Simulation summary

Task: estimate the linear response in r2SCAN result for V2RhC (P6_3/mmc, #194).
Answer: electron-phonon coupling constant λ (r2SCAN) 0.44

Task: estimate the linear response in r2SCAN result for kotulskite (PdTe) (P63/mmc).
Answer: electron-phonon coupling constant λ (r2SCAN) 0.92
In experiments on it, the electron–phonon coupling constant is 0.7 (polycrystal, by McMillan's formula, McMillan formula from Tc and a Debye temperature of 200 K).

Task: estimate the linear response in r2SCAN result for Hf4N3 (R-3m, #166).
Answer: electron-phonon coupling constant λ (r2SCAN) 0.54

Task: estimate the linear response in r2SCAN result for RuZn5 (Immm, #71).
Answer: electron-phonon coupling constant λ (r2SCAN) 0.32